Simulation summary

Compound & Space group & System & Functional & Remark & Result & lab value \\
\hline
ZrSi4C5 & R3m & - & GFN1-xTB (tight binding) & - & CBM effective mass 3.58 m₀ & - \\
InGaAs2N4 & P3m1, No. 156 & - & DFT (PBEsol) & - & density of states N(E) averaged over approximately EF ± 0.2 eV 0.130 states/eV per atom & - \\
Cu12Sn3Sb & Pmm2 & +1.5% biaxial strain in the (001) plane, other dimensions held & PET-OMat-S (machine-learned potential) & - & strain energy 4.676 meV per atom; average in-plane stress (tensile positive) 3.362 GPa & - \\
Sn3PbSe2Te2 & I4/mmm, No. 139 & +3% (001) biaxial strain & MACE-MPA-0 (machine-learned potential) & - & cell volume per atom 32.6 Å3/atom & - \\
Ti2NbMoS8 & C2/m, No. 12 & - & DFT (PBEsol) & - & cell volume per atom 18.0 Å3/atom & - \\
RuIr & P4/mmm, No. 123 & [001], [110] shear strain component = +2.25% & MACE-MPA-0 (machine-learned potential) & without LO-TO splitting & maximum zone-center phonon frequency (no LO-TO splitting) 160 cm^-1 & - \\
In3GaAl2Sb6 & Cm & +1.6% biaxial strain in the (100) plane & PET-OMAD-S+D3(BJ) (machine-learned potential) & - & cell volume per atom 31.2 Å3/atom & - \\
TaNbN2 & P-6, No. 174 & - & r2SCAN+rVV10+SOC & - & density of states N(E) averaged over approximately EF ± 0.4 eV 0.102 states/eV per atom & - \\
AgPd3Zn4 & R-3m & at 6 GPa & DFT (PBEsol) & - & a-axis lattice constant 5.595 Å; c-axis length 12.24 Å; density 10.33 g cm⁻³; mean distance to the closest neighbouring atom 2.603 Å; shortest bond length from Ag to its first coordination sphere 2.603 Å; maximum first-shell bond length around silver 2.797 Å & - \\
Ru2SnSi & P-6m2, No. 187 & - & revTPSS & - & density of states N(E) averaged over approximately EF ± 0.4 eV 1.095 states/eV per atom & - \\
SrCaHfSnO6 & F-43m, No. 216 & - & DFT (PBEsol) & doubtful & directional harmonic mean hole mass ⟨1/mh*⟩⁻¹ 1.168 m₀ & - \\
Hg2GeSe4 & Aem2 & - & PET-OMAD-S (machine-learned potential) & - & formation energy per atom -0.19 eV atom⁻¹ & - \\
HfSnO4 & P21/m, No. 11 & P21/m ordering, 40% unlike pairs & PBE0@PBE & - & calculated bandgap 5.29 eV & - \\
GaNbTe2Se2 & - & two-dimensional crystal & DFT (PBE) & - & mean distance to the closest neighbouring atom 2.624 Å; thickness t measured between outermost atomic centres 3.321 Å; a-axis lattice constant 3.603 Å; Te-site bond distance averaged over the first neighbor shell 2.844 Å & - \\
WGeSi2O8 & C2/m, No. 12 & +1% uniaxial deformation along [010] & DFT (PBEsol) & - & a-axis lattice constant 8.693 Å; unit-cell parameter b 5.875 Å; c-axis length 4.346 Å; density 6.596 g cm⁻³; mean distance to the closest neighbouring atom 1.826 Å; shortest bond length from W to its first coordination sphere 1.961 Å & - \\
Na4LiBr5 & I4/mmm, No. 139 & - & DFT (PBE) & - & a-axis lattice constant 4.218 Å; c-axis length 29.57 Å; density 3.146 g cm⁻³; mean distance to the closest neighbouring atom 2.897 Å; shortest bond length from Li to its first coordination sphere 2.799 Å; maximum first-shell bond length around lithium 2.983 Å & - \\
Mg2SnGeO6 & R3, No. 146 & 8 GPa & SevenNet-0 (machine-learned potential) & without LO-TO splitting & maximum zone-center phonon frequency (no LO-TO splitting) 666 cm^-1 & - \\
MgCdZnTe3 & P3m1, No. 156 & - & DFT (PBEsol) & - & Debye temperature (elastic) 181.5 K & - \\
In3AsSb2 & I-4m2 & - & PBEsol+D3(BJ) & - & lowest q = 0 optical phonon frequency ν_opt (minus sign if imaginary) 34.28 cm^-1 & - \\
W4S5Se3 & Pm, No. 6 & -0.5% (001) biaxial strain & r2SCAN meta-GGA & - & directional harmonic mean hole mass ⟨1/mh*⟩⁻¹ 0.690 m₀ & - \\
HfSiC2 & P63mc, No. 186 & (0001)-plane biaxial strain: +1.5%, cell clamped out of plane & HSE06@PBE & - & calculated bandgap 1.94 eV & - \\
1T-HfS2 & P-3m1 & -3.6% biaxial strain in the (0001) plane & PBE+D3(BJ) & without LO-TO splitting & maximum zone-center phonon frequency (no LO-TO splitting) 352 cm^-1 & unstrained HfS2 (1T, P-3m1): highest zone-centre phonon 340.2 cm⁻¹ (300 K, Raman scattering) \\
D022 TiAl3 & I4/mmm & -2.4% uniaxial strain along [110], other dimensions held & PET-OMat-S (machine-learned potential) & without LO-TO splitting & maximum zone-center phonon frequency (no LO-TO splitting) 380 cm^-1 & - \\
zirconium(IV) oxide & P42/nmc, No. 137 & 3 GPa & HSE03 & - & calculated smallest valence-to-conduction band gap at the same k-point 5.569 eV & ZrO2 (tetragonal, P42/nmc): smallest direct gap 5.87 eV (film, nanostructure, 5 nm layers in Al2O3 nanolaminate, Al2O3 absorption subtracted, optical transmission and reflection) \\
NbWMo2Se8 & P3m1, No. 156 & 6 GPa & DFT (PBE) & doubtful & density of states N(E) averaged over approximately EF ± 0.4 eV 0.211 states/eV per atom & - \\
Ag5SnPbO6 & P312 & -1.5% uniaxial strain along [11-20] & DFT (PBE) & - & cell volume per atom 15.2 Å3/atom & - \\
Zr3SiO8 & Amm2 & - & HSE06@PBE & - & calculated smallest valence-to-conduction band gap at the same k-point 5.396 eV & - \\
lead zirconate titanate 50/50 & Cm, No. 8 & - & MACE-MPA-0+D3(BJ) (machine-learned potential) & - & cell volume per atom 14.0 Å3/atom & - \\
Cu2InGaO4 & P-3m1 & +2.4% uniaxial strain along [1-100] & DFT (PBEsol) & doubtful & directional harmonic mean hole mass ⟨1/mh*⟩⁻¹ 2.689 m₀ & - \\
TaNbO5 & Pmn21, No. 31 & +3% (001) biaxial strain & DFT-LDA & - & CBM effective mass 0.64 m₀ & - \\
W2MoO9 & Cmmm, No. 65 & -0.75% uniaxial deformation along [010] & DFT (PBE) & - & cell volume per atom 15.3 Å3/atom & - \\
W4S3Se5 & P3m1, No. 156 & +2.25% uniaxial deformation along [0001] & MACE-MPA-0+D3(BJ) (machine-learned potential) & - & strain energy 2.177 meV per atom; longitudinal stress in uniaxial tension (+) or compression (−) 1.470 GPa & - \\